Computed values

At the PET-OMat-S (machine-learned potential) level, Ba in #139 shows a G$_{Hill}$ of 8.15 GPa, a Young's modulus (Voigt–Reuss–Hill average) of 18.22 GPa, an E − E$_{bcc}$ of -2.76 meV per atom and a Voigt-Reuss-Hill Poisson ratio ν$_{VRH}$ of 0.118. Experimentally, Ba (bcc (A2), Im-3m) has a shear modulus of 4.8 GPa (298 K). Experimentally, Ba (bcc, Im-3m) has a Young's modulus of 12.65 GPa and a Poisson's ratio of 0.28 (polycrystal, derived from measured elastic moduli). At the r²SCAN level, BaZrS$_{3}$ in #62 (on the lattice of BaZrSe3) shows a G$_{Hill}$ of 20.74 GPa, a Young's modulus (Voigt–Reuss–Hill average) of 50.05 GPa, a Voigt-Reuss-Hill Poisson ratio ν$_{VRH}$ of 0.206, a longitudinal sound velocity v$_{l}$ (polycrystalline) of 3.809 km s⁻¹ and a transverse sound velocity v$_{t}$ of the polycrystalline aggregate of 2.317 km s⁻¹. Experimentally, unstrained BaZrS3 (Pnma) has a Young's modulus of 84.2 GPa (single crystal, nanoindentation). According to PET-OMAD-S (machine-learned potential), GaAlAsBi in #24 (on the lattice of GaAlAsSb) has a G$_{Hill}$ of 27.18 GPa, a Young's modulus (Voigt–Reuss–Hill average) of 71.28 GPa, a Voigt-Reuss-Hill Poisson ratio ν$_{VRH}$ of 0.311, a longitudinal sound velocity v$_{l}$ (polycrystalline) of 4.011 km s⁻¹, a transverse sound velocity v$_{t}$ of the polycrystalline aggregate of 2.101 km s⁻¹ and a Debye temperature (elastic) of 237.2 K. According to SevenNet-0 (machine-learned potential), W$_{8}$CoPdSi$_{2}$ in #89 has a G$_{Hill}$ of 59.88 GPa, a Young's modulus (Voigt–Reuss–Hill average) of 166.9 GPa, a C11 of 343.5 GPa, a C12 of 269.3 GPa, a C13 of 202.6 GPa and a C33 of 337.1 GPa.